Computed values

When Mg3Cd3SeTe5 (P3m1) is calculated with PBEsol+D3, the V/N is 31 Å^3/atom.

We ran HSE06 on inverse Heusler GaCoFe₂ and found that its V/N is 13 Å^3/atom. In experiments on GaCoFe2 (Fm-3m), the volume is 11.99 Å³/atom (diffraction).

We ran PBEsol on Au2Zn3 (R-3m) and found that its V/N is 15 Å^3/atom.

We ran r2SCANh on YLaO₂ (R3̄m, no. 166) (pressure: 1.5 GPa) and found that its V/N is 21 Å^3/atom.